Simulation summary

crystal	space group	system	method	volume [Å³/atom]	lab value
Co₃Cr	Pm3̄m, cubic	-	DFT-LDA	9.9	-
In₂AgCu₂Pd₃	R3m, rhombohedral	-	GGA-PBEsol	15.3	-
monoclinic Cu₂SiS₃	Cc, monoclinic	under 10 GPa	HSE	16.1	-
niobium(II) sulfide	P6₃/mmc, hexagonal	wurtzite-type initial configuration	GGA-PBEsol	18.4	NbS (P-6m2): volume 15.55 Å³/atom (diffraction)